Computed values

Q: What does HSE06 give for copper silver titanium telluride (Cu₃AgTiTe₄) in I222 (biaxially strained by -1.6% in the (001) plane)?
A: The calculated minimum direct band gap is 1.750 eV.

Q: What does TM give for Bi3NbO7 in C2221 (+0.8% biaxial strain in the (010) plane)?
A: The calculated minimum direct band gap is 2.150 eV.

Task: estimate the r²SCAN result for HfW₄Si₃C₈ in P3m1 (biaxially strained by +1.5% in the (0001) plane).
Answer: V/N 12.5 Å3/atom

Q: What does vdW-DF2 give for Hf2V3Rh in R-3m (+0.5% biaxial strain in the (0001) plane)?
A: The DOS within ~0.2 eV of EF is 0.755 states/eV per atom.

Task: estimate the PBEsol result for A15 V3Sb in Pm-3n.
Answer: enthalpy of formation -0.28 eV/atom

Task: estimate the HSE06 result for SiSn in I4̄.
Answer: calculated minimum direct band gap 1.419 eV and hole conductivity effective mass (directional harmonic mean) 0.141 mₑ

Task: estimate the vdW-DF result for Zn₈SeTe₇ in Pmm2 (remark: doubtful: it includes the strain energy of another functional's geometry).
Answer: enthalpy of formation -0.45 eV/atom

Q: What does r2SCAN+rVV10 give for BaSrLa₂CoTe₂O₁₂ in R3?
A: The V/N is 13.2 Å3/atom.

Q: What does PET-OMat-S (machine-learned potential) give for HfIr5Al4 in P4/mmm?
A: The frequency of the lowest Γ-point optical mode (negative values denote imaginary frequencies) is 47.51 cm⁻¹.

Q: What does HSE06 give for intermetallic Ru₂NiAgAl₆ in Amm2?
A: The DOS within ~0.2 eV of EF is 0.102 states/eV per atom.

Q: What does PBEsol give for LaNiCd in P-62m (on the lattice of LaNiIn)?
A: The DOS within ~0.2 eV of EF is 0.722 states/eV per atom.

Q: What does r²SCAN give for Mg₆Te₅Se in C2/m (-3.6% axial strain in the [010] direction)?
A: The V/N is 24.8 Å3/atom.

Q: What does r²SCAN give for Cu3IrIn8 in Pm-3m?
A: The V/N is 21.0 Å3/atom.

Task: estimate the PBEsol result for MgZnZr₂P₄O₁₆ in C2/m.
Answer: calculated band gap 3.61 eV

Q: What does PBEsol+DMFT give for gadolinium manganese ruthenium germanide (GdMnRuGe₂) in I4̄m2 (remark: not the ground state; 4f levels left out)?
A: The calculated band gap is 0.00 eV.

Task: estimate the PET-OMAD-S (machine-learned potential) result for La4RhAg2In in R-3m (+3% biaxial strain in the (0001) plane, other dimensions held).
Answer: total energy per atom referenced to zero strain 18.19 meV atom⁻¹ and mean in-plane stress (negative in compression) 3.460 GPa

Task: estimate the r2SCAN+rVV10 result for WMo₃S₇Te in Pm.
Answer: enthalpy of formation -0.91 eV/atom

Task: estimate the PBEsol result for zirconium thallium cadmium carbide (Zr₄TlCdC₂) in P6̄m2.
Answer: calculated band gap 0.00 eV

Task: estimate the PBEsol result for Lu₂PN₂ in I4/mmm (remark: without LO-TO splitting).
Answer: maximum zone-center phonon frequency (no LO-TO splitting) 520 cm⁻¹

Q: What does PBEsol give for intermetallic Mn₃Ga₄ in Immm?
A: The net magnetic moment μ is 1.06 μB/atom.

Q: What does r²SCAN give for orthorhombic SrRuO₃ (+0.75% [100]/[010] shear strain)?
A: The DOS within ~0.4 eV of EF is 0.836 states/eV per atom, the total energy per atom referenced to zero strain is 0.140 meV atom⁻¹ and the stress in shear is 0.494 GPa.

Q: What does HSE06 give for Cd2HgS3 in Cc?
A: The calculated band gap is 1.38 eV.

Task: estimate the PBEsol result for copper barium iron nitride (CuBa₂Fe₂N₃) in C2/c.
Answer: V/N 16.1 Å3/atom

When C22H4F8O2 (P-1) is measured, the volume is 11.08 Å³/atom (296 K, diffraction).
Q: What does r2SCAN+D3(BJ) give for C₂₂H₄F₈O₂ in P1̄?
A: The V/N is 10.5 Å3/atom.

Q: What does MACE-MPA-0+D3(BJ) (machine-learned potential) give for lead bismuth zirconium oxide (PbBi₂ZrO₆) in R3?
A: The Hill shear modulus is 17.99 GPa, the Hill-averaged Young's modulus is 49.98 GPa, the single-crystal elastic constant C11 is 142.4 GPa, the single-crystal elastic constant C12 is 117.7 GPa, the single-crystal elastic constant C13 is 50.24 GPa and the single-crystal elastic constant C33 is 65.84 GPa.

Task: estimate the HSE06 result for Ba2HgAs2 in Cmc21.
Answer: V/N 32.6 Å3/atom

Q: What does r²SCAN give for intermetallic CoAuCuBi₃ in P3̄m1 (at 3 GPa)?
A: The cell parameter a is 4.291 Å, the lattice parameter c is 15.91 Å, the crystal density is 12.39 g cm⁻³, the avg. NN distance rNN is 2.668 Å, the distance from copper to the closest atom in its first coordination shell is 2.518 Å and the longest Cu bond length in the first coordination shell is 2.816 Å.

Q: What does LDA give for Li₆PO₅I in F4̄3m (under biaxial strain of +3% in the (001) plane, other dimensions fixed)?
A: The electron band mass is 0.52 mₑ.

Q: What does PET-OMat-S (machine-learned potential) give for cesium rubidium iron fluoride (Cs₂RbFeF₆) in I4/m?
A: The Hill shear modulus is 12.00 GPa, the Hill-averaged Young's modulus is 31.85 GPa, the single-crystal elastic constant C11 is 46.52 GPa, the single-crystal elastic constant C12 is 26.14 GPa, the single-crystal elastic constant C13 is 19.19 GPa and the single-crystal elastic constant C33 is 54.31 GPa.

Task: estimate the mBEEF result for lead tin mercury sulfide (Pb₂Sn₂HgS₅) in Cm (ordered, space group Cm, 38% unlike pairs) (remark: doubtful: it includes the strain energy of another functional's geometry).
Answer: total energy minus that of the Cm configuration in which 14% of pairs are unlike 1.066 meV atom⁻¹

Q: What does MACE-MPA-0 (machine-learned potential) give for In₃AlAs₂Sb₂ in P3m1?
A: The enthalpy of formation is -0.17 eV/atom.

Task: estimate the PBEsol result for vanadium zinc nitride (V₃ZnN₂) in P6₃/mmc.
Answer: V/N 10.4 Å3/atom